DFT results

LaInS2 in R-3m, +1.5% biaxial strain in the (0001) plane / hybrid DFT (HSE06) / calculated bandgap energy: 2.21 eV
Pb3SSe2 in P-3m1, -0.75% biaxial strain in the (0001) plane / DFT-PBEsol / E_strained − E_unstrained: 0.806 meV/atom / mean biaxial stress (tension positive): -0.583 GPa
Al2In2Li4Se3S5 in P1, no. 1, biaxial ε_∥ = +0.5%, (100) plane / DFT-PBEsol / unit-cell parameter a: 6.731 Å / unit-cell parameter b: 6.798 Å / lattice parameter c: 8.139 Å / theoretical density: 3.298 g/cm3 / average nearest-neighbor distance ⟨d_NN⟩: 2.358 Å / d_min(Al–first shell): 2.259 Å
TaSeS in P-3m1, no. 164 / r2SCAN+D3(BJ) / atomic volume: 20.8 Å³ per atom
Bi4Ca4O8IBr3 in Cm, no. 8, (010) plane strained biaxially by -1.5%, remaining dimensions unchanged / DFT-PBEsol / harmonic average of the effective mass of holes over crystal directions: 1.603 m0 / E_strained − E_unstrained: 3.551 meV/atom / mean biaxial stress (tension positive): -1.718 GPa
Zr5S4 in I4/m, no. 87, at p = 10 GPa / DFT (r2SCAN) / average DOS within approximately ±0.2 eV of the Fermi level: 0.603 states/eV per atom
CrAu3 in I4/mmm / mBEEF (remark: doubtful: it includes the strain energy of another functional's geometry) / E_form: -0.13 eV/atom
RhCs2F5 in P4/mmm, no. 123 / WC (remark: doubtful: it includes the strain energy of another functional's geometry) / E_form: -2.40 eV/atom
HgMgSi2As4 in Ama2, no. 40 / DFT-PBEsol / calculated bandgap energy: 0.00 eV
W2Ru3Ni in Cm, +2.4% biaxial strain in the (100) plane / rev-vdW-DF2 / calculated bandgap energy: 0.00 eV
Al2SSeTe in Cm, no. 8 / SevenNet-l3i5 (machine-learned potential) / G_H: 15.65 GPa / isotropic Young's modulus in the Voigt–Reuss–Hill (VRH) scheme: 38.63 GPa / ν (Hill average): 0.234 / longitudinal acoustic velocity (polycrystalline average): 3.566 km s⁻¹ / polycrystalline shear wave velocity: 2.101 km s⁻¹ / elastic Debye temperature θ_D: 229.9 K
KRbS in Pnma, no. 62 / SCAN / harmonic average of the effective mass of holes over crystal directions: 1.807 m0
CdClI in P-1, no. 2, Cm-ordered, unlike-pair fraction 58% / r2SCAN+D3(BJ) / atomic volume: 31.6 Å³ per atom
B2PAs in R3m / DFT-PBEsol / atomic volume: 12.6 Å³ per atom
CuAgPdSe4 in Imma, no. 74 / WC / average DOS within approximately ±0.4 eV of the Fermi level: 0.578 states/eV per atom
Al4NiCo5WTi in Pmmm, no. 47 / DFT (r2SCAN) / average DOS within approximately ±0.4 eV of the Fermi level: 0.686 states/eV per atom
WAlO4 in Cmmm, +1.5% uniaxial strain along [010], other dimensions held / r2SCAN+SOC / average DOS within approximately ±0.2 eV of the Fermi level: 0.175 states/eV per atom
InBPSb in P3m1, no. 156, -3.6% uniaxial strain parallel to [1-100] / DFT (r2SCAN) / unit-cell parameter a: 3.809 Å / lattice parameter c: 6.650 Å / theoretical density: 5.407 g/cm3 / average nearest-neighbor distance ⟨d_NN⟩: 2.187 Å / d_min(Sb–first shell): 2.322 Å / maximum first-shell bond length around antimony: 2.371 Å
chalcopyrite TlAgTe2 / DFT (r2SCAN) / atomic volume: 35.2 Å³ per atom; vs experiment: TlAgTe2 (I-4m2): volume = 29.23 Å³/atom (diffraction)
ScMo2AlIn3 in Fmm2 / DFT (r2SCAN) / average DOS within approximately ±0.4 eV of the Fermi level: 0.523 states/eV per atom
PtCu in Pm-3m / GW (G0W0 from PBEsol) / calculated bandgap energy: 0.00 eV
Ti2ZrPb3O9 in Pm, no. 6, +1.6% uniaxial strain parallel to [001] / DFT-PBEsol (remark: doubtful) / average electron effective mass: 0.97 m0
CdLi2SiTe4 in I-42m / vdW-DF-cx / C33: 34.17 GPa / C44: 8.98 GPa / ν (Hill average): 0.353 / longitudinal acoustic velocity (polycrystalline average): 3.037 km s⁻¹ / polycrystalline shear wave velocity: 1.447 km s⁻¹ / elastic Debye temperature θ_D: 154.6 K
Ir3Ag2Co2 in Cm, no. 8, (001) plane strained biaxially by +1.6%, remaining dimensions unchanged / hybrid DFT (HSE06) (remark: doubtful: the cell isn't fully relaxed) / total magnetic moment per atom: 0.82 μB per atom